At the DFT-PBEsol level, CoRuNiSi₆ (P3m1, no. 156) shows a near-Fermi-level density of states (DOS, window half-width ≈ 0.2 eV) of 0.347 states/eV per atom. At the EAM (force field) level, NiAg (R3̄m, no. 166) shows a wavenumber of the lowest-lying optical phonon at the Brillouin zone centre (negative if imaginary) of 94.19 cm-1. At the PET-OMat-S (machine-learned potential) level, ordered SnS₀.₅Se₀.₅ (Pmm2, no. 25) (uniaxial [010] strain of -0.5%) shows a wavenumber of the lowest-lying optical phonon at the Brillouin zone centre (negative if imaginary) of -74.51 cm-1. At the DFT-PBE level, omega-phase titanium (remark: doubtful: the average over energy may be far from the value at the Fermi level itself, and can even change the other way) shows a near-Fermi-level density of states (DOS, window half-width ≈ 0.2 eV) of 0.968 states/eV per atom. According to DFT-PBEsol, lead zirconate (PbZrO₃) (Pnma, no. 62) has a ρ of 8.257 g/cm^3, a mean distance to the closest neighbouring atom of 2.186 Å, a cell parameter a of 5.831 Å, a unit cell dimension b of 8.224 Å, a c-axis length of 5.811 Å and a d_min(Pb–any atom) of 2.529 Å. In experiments on PbZrO3 (Pbam), the density is 8.3 g/cm³. According to SevenNet-l3i5 (machine-learned potential), CuPt-ordered In₀.₅Ga₀.₅Sb has an arithmetic mean of the Voigt and Reuss shear moduli of 14.52 GPa, a VRH Young's modulus of 37.85 GPa, a total energy with respect to the P3m1 structure of 0.07 meV per atom, a Poisson's ratio (Voigt–Reuss–Hill average) of 0.303, a HV (empirical estimate) of 2.193 GPa and a polycrystalline P-wave velocity of 3.106 km/s. According to DFT (r2SCAN), ZrWAlC (P3m1, no. 156) (ordered P3m1 structure with 33% unlike-atom pairs) has a ρ of 8.724 g/cm^3, a mean distance to the closest neighbouring atom of 2.346 Å, a cell parameter a of 3.141 Å and a c-axis length of 27.99 Å. According to DFT (r2SCAN), LaSc₂S₄Br (P4/mmm, no. 123) has an atomic volume of 29.5 Å³/atom. At the DFT-PBE level, D023 MnPd3 (I4/mmm) (spins alternating (001) planes) shows a cell parameter a of 3.916 Å, a c-axis length of 15.73 Å, a ρ of 10.30 g/cm^3 and a mean distance to the closest neighbouring atom of 2.769 Å. As measured, MnPd3 (long-period Cu3Au-type superlattice, I4/mmm) has a = 3.87 Å (powder, neutron diffraction). According to DFT-PBEsol, YTiO₃ (R3̄c, no. 167) has a magnetization M of 0.19 μ_B/atom. When YTiO3 (Pnma) is measured, the saturation moment per atom is 0.166 μB (single crystal). At the DFT-PBE level, YInN₂ (P4/mmm, no. 123) (uniaxial [110] strain of +2%) (remark: doubtful) shows a near-Fermi-level density of states (DOS, window half-width ≈ 0.2 eV) of 0.034 states/eV per atom. At the PBE+D3(BJ) level, ordered WS₁.₂₅Te₀.₇₅ (Cm, no. 8) shows a mh* (harmonic average over directions) of 0.940 m_e. At the DFT-PBEsol level, Ca₂CoAg (P4/mmm, no. 123) shows an atomic volume of 21.3 Å³/atom. According to DFT (LDA), anatase hafnium oxide has a calculated band-gap energy of 4.24 eV. In the lab, HfO2 (phase not stated) shows a band gap of 5.8 eV (approximate value). According to PET-OMAD-S (machine-learned potential), CuGa (Pm3̄m, no. 221) has an enthalpy of formation of 0.00 eV per atom. At the DFT-PBEsol level, TaC (F-43m) shows a near-Fermi-level density of states (DOS, window half-width ≈ 0.2 eV) of 0.361 states/eV per atom, an average Fermi velocity of 6.931 10⁵ m/s, an arithmetic mean of the Voigt and Reuss shear moduli of 81.73 GPa, a VRH Young's modulus of 219.9 GPa and an E − E_rocksalt of 623.8 meV per atom. In the lab, TaC (Fm-3m) shows a shear modulus of 216 GPa (room-temperature experiment of Brown et al. 1966) and a Young's modulus of 560 GPa.